Simulation summary

Crystal, Space group, System, Functional, Result, measured
PtPd3GeSi3, Pm, -, PBEsol, volumetric mass density 9.315 g/cm³; mean nearest-neighbour (NN) spacing 2.440 Å; unit-cell edge length a 5.591 Å; cell length b 3.527 Å; cell parameter along the c axis 6.069 Å; interaxial angle β in the conventional cell 90.17 degrees, -
MnP-type PtGe, Pnma, -, PBEsol, "volumetric mass density 13.74 g/cm³; mean nearest-neighbour (NN) spacing 2.485 Å; unit-cell edge length a 5.738 Å; cell length b 3.707 Å; cell parameter along the c axis 6.084 Å; ⟨dNN⟩ (Pt site, 10-fold coordination) 2.735 Å", "a = 5.732, b = 3.701, c = 6.088 Å (diffraction, on the paper's own axes)"
In2TeO, Ama2, -, LDA, "volumetric mass density 6.481 g/cm³; mean nearest-neighbour (NN) spacing 2.416 Å; unit-cell edge length a 6.366 Å; cell length b 11.57 Å; cell parameter along the c axis 10.39 Å; ⟨dNN⟩ (O site, 2-fold coordination) 2.099 Å", -
BaSrTi2O6, Fm-3m, -2.4% biaxial strain in the (110) plane, LDA, volumetric mass density 6.001 g/cm³; mean nearest-neighbour (NN) spacing 2.080 Å; minimum distance from Ti to its nearest neighbors 1.906 Å; first-shell Ti bond distance (max.) 1.945 Å; lattice strain Δd/d0 of the (110) planes 1.573 %, -